Simulation summary

Compound  Symmetry  Case  Theory  Remark  Result  experimental value
ScInN2  P3m1  -  PBE  without LO-TO splitting  highest zone-center phonon frequency 548 cm-1  -
tetragonal ScNbO4 (scandium niobate)  P-4m2  -  rSCAN  -  hole mass (harmonic mean over directions) 1.305 m_e  -
Ta2O5  Pmmn  -  PBEsol  -  volume 13.8 Å³/atom  Ta2O5 (Pmmm): volume 12.73 Å³/atom (diffraction)
orthorhombic NbTiSiGe  Pmmm  in the ZrTiSiGe lattice  PBEsol  -  density of states within about 0.2 eV of the Fermi level 0.684 states/eV per atom; mean Fermi velocity 4.239 10⁵ m/s  -
tetragonal CsInHf2O6  P4/mmm  -  HSE06@PBE  -  calculated band gap 1.28 eV  -
B2 PtMn  -  -  revPBE  not the ground state  net magnetic moment 2.24 μB/atom  -
Cd3BiNAs2  P-6m2  -  LDA  -  volume 25.2 Å³/atom  -
wurtzite ZnS  P63mc  +2.4% biaxial strain in the (0001) plane, other dimensions held  LDA  -  calculated band gap 1.63 eV  unstrained ZnS (2H, P63mc): band gap 3.91 eV (2 K, gap at Gamma)
rutile stannic oxide  P4_2/mnm  -  PBE  -  calculated band gap 1.05 eV  band gap 3.47 eV (298 K)
HfZrS4  Pmmn  -  PBE  -  density 5.338 g/cm³; mean distance to the nearest neighbour 2.541 Å; lattice constant a 4.393 Å; lattice constant b 4.397 Å; lattice constant c 12.82 Å; mean distance from the S site to its 2 nearest neighbours 2.541 Å  -
orthorhombic Cd5Se4Te  Imm2  -  PBEsol  -  volume 29.3 Å³/atom  -
hexagonal NaNbO2  P6_3/mmc  -  PBE  -  shear modulus (Hill average) 86.88 GPa; Young's modulus (Hill average) 216.9 GPa; elastic constant C11 353.0 GPa; elastic constant C12 104.5 GPa; elastic constant C13 29.55 GPa  -